Calculated properties

Task: estimate the rVV10 result for triclinic C14H10Al2Cl4O4 in No. 2.
Answer: lowest optical phonon at the zone centre (negative if imaginary) 41.87 cm⁻¹

Task: estimate the HSE06 result for SnTe in Pm-3m.
Answer: volume 28.8 Å³/atom
Measurements on SnTe (Fm-3m) find a volume of 31.11 Å³/atom (diffraction).

Task: estimate the PBEsol+DMFT result for rhombohedral TiCo2Al2 in No. 160 (-3% strain along [0001], no Poisson relaxation).
Answer: largest lasting moment of a d shell in the paramagnet 0.360 μB, largest instantaneous moment of a d shell 1.648 μB and mass enhancement of the quasiparticles 1.547

Q: What does r2SCAN give for MgAg2Cd in P4/mmm?
A: The density of states within about 0.2 eV of the Fermi level is 0.262 states/eV per atom.